Calculated properties

PBEsol+SOC gives rhombohedral lanthanum lead hafnium oxide La2PbHfO6 (R-3) (pressure: 3 GPa) an electron effective mass of 1.65 m_e. MACE-MPA-0 (machine-learned potential) gives TiWRuAl2 (I4mm) (-1% uniaxial strain along [100]) a volume per atom of 14.9 A^3/atom. PBE+D3(BJ) gives trigonal S3 Se3 Ti1 Zr2 (P3m1) (remark: doubtful) a c-axis lattice parameter of 17.36 Å. PBEsol gives triclinic Al2 As4 Ga3 In1 P2 (P1) (+1% strain applied along the [100] axis) a maximum first-shell As–neighbour separation r_max of 2.606 Å and a mean transverse normal strain of -0.247 %. HSE06@PBE predicts that tetragonal C14 Ge1 Sn1 (P-42m) has a computed minimum direct band gap of 2.858 eV. MACE-MPA-0 (machine-learned potential) gives CoFe3 (P4/mmm) (-0.75% biaxial strain in the (001) plane) a volume per atom of 11.7 A^3/atom. PBE+D3 gives CuAu-type NaBi (remark: without LO-TO splitting) a highest Γ-point phonon frequency of 162 cm-1. revPBE gives tetragonal manganese dioxide (P42nm) an electron effective mass of 1.26 m_e. PBEsol predicts that orthorhombic titanium niobium tantalum silicide TiNb2TaSi4 (Pmm2) (+1% strain applied along the [100] axis) has a lattice constant a of 3.384 Å, a lattice constant b of 7.737 Å, a c-axis lattice parameter of 4.678 Å, a D_calc of 7.144 g/cm^3, an avg. NN distance r_NN of 2.594 Å and a d_min(Si–first shell) of 2.568 Å. LAK predicts that tetragonal strontium calcium zirconium oxide SrCaZr2O6 (P4/mmm) (remark: doubtful: it includes the strain energy of another functional's geometry) has a formation energy of -3.54 eV per atom. PBEsol predicts that monoclinic indium gallium aluminum nitride InGaAlN3 (Cm) has a transverse elastic wave velocity in the polycrystal of 3.934 km/s and a Debye temperature (elastic) of 566.0 K. r²SCAN+rVV10 gives monoclinic C1 Ge3 (C2/m) (under biaxial strain of -2% in the (010) plane) a density of states within about 0.2 eV of the Fermi energy of 0.051 states/eV per atom. PBEsol gives orthorhombic As1 I4 Tl1 (Cmmm) (using the TlSbI4 cell parameters) a lowest optical phonon frequency at Γ (imaginary shown as negative) of -59.73 cm-1. PBE predicts that rhombohedral gold lithium oxide AuLi7O4 (R-3m) (pressure: 16 GPa) has a lattice constant a of 5.723 Å, a c-axis lattice parameter of 13.26 Å, a D_calc of 4.100 g/cm^3, an avg. NN distance r_NN of 1.714 Å, a d_min(Au–first shell) of 2.001 Å and a maximum first-shell Au–neighbour separation r_max of 2.001 Å. In the lab, Zn2V2O7 (C2/m) at ambient pressure shows a volume of 12.71 Å³/atom (diffraction). PET-OMAD-S (machine-learned potential) predicts that β-Zn2V2O7 (C2/m) (at 6 GPa) has a volume per atom of 11.4 A^3/atom. PBEsol predicts that hexagonal Al1 As1 Ba1 F2 O3 (P-62c) has a computed minimum direct band gap of 2.538 eV. MACE-MPA-0 (machine-learned potential) predicts that tetragonal Ba1 Ca1 Hf1 O6 Ti1 (I-4) (remark: without LO-TO splitting) has a highest Γ-point phonon frequency of 769 cm-1. PBE gives cubic perovskite LAO (under biaxial strain of +1.5% in the (111) plane) a lowest optical phonon frequency at Γ (imaginary shown as negative) of 105.2 cm-1. PBEsol gives orthorhombic lead ruthenium sulfide PbRuS4 (Cmmm) a lattice constant a of 8.162 Å, a lattice constant b of 8.215 Å, a c-axis lattice parameter of 3.847 Å, a D_calc of 5.620 g/cm^3 and an avg. NN distance r_NN of 2.386 Å. PBEsol0 gives NbFeSb (F-43m) a computed minimum direct band gap of 2.803 eV. r2SCAN gives orthorhombic As2 Pb1 S4 (Pnma) (under biaxial strain of +1.5% in the (010) plane) a computed VBM–CBM gap of 1.05 eV. PBEsol predicts that orthorhombic Ge1 O8 Pb1 Si1 Sn1 (Imm2) has a transverse elastic wave velocity in the polycrystal of 3.594 km/s and a Debye temperature (elastic) of 541.5 K. GFN1-xTB (tight binding) predicts that wurtzite aluminum arsenide (using the GaAs cell parameters) has a lowest optical phonon frequency at Γ (imaginary shown as negative) of 55.40 cm-1. PBEsol predicts that trigonal As2 B5 In1 Sb4 (P3m1) has a volume per atom of 18.4 A^3/atom. PBEsol predicts that monoclinic magnesium zinc tungsten oxide MgZnW2O8 (P2) (uniaxial strain ∥ [001]: +1%, transverse dimensions constant) has an E_strained − E_unstrained of 0.780 meV per atom and an applied uniaxial stress (σ > 0 for tension) of 2.765 GPa. PBEsol predicts that orthorhombic lead cadmium tungsten oxide Pb2CdWO6 (Imm2) has a volume per atom of 14.7 A^3/atom. LDA predicts that tetragonal manganese mercury sulfide MnHgS2 (P-4m2) (remark: not the ground state) has a computed VBM–CBM gap of 0.00 eV. revPBE predicts that tetragonal Mn2CoPd intermetallic (P4/mmm) has a magnetic moment of 2.27 Bohr magnetons per atom. When TiRu (Pm-3m) is measured, the volume is 14.47 Å³/atom (diffraction). PBE gives B2 TiRu (Pm-3m) a volume per atom of 14.6 A^3/atom. PET-OMat-S (machine-learned potential) predicts that monoclinic Cl2 Fe3 Na2 P2 (C2/c) (remark: without LO-TO splitting) has a highest Γ-point phonon frequency of 390 cm-1. LDA predicts that NbBi (I41md) has a volume per atom of 22.3 A^3/atom. PBE gives tetragonal BaTiO3 (P4mm) (+3% biaxial strain in the (110) plane, other dimensions held) an E_strained − E_unstrained of 17.54 meV per atom and a mean in-plane stress σ_∥ (positive = tensile) of 6.725 GPa.